Benchmark for C10H16O5 (P1)

Volume
- experiment: 8.60 Å³/atom (200 K, diffraction)
- calculated, rVV10: 8.098 Å³/atom
- calculated, r2SCAN+rVV10: 8.04 Å³/atom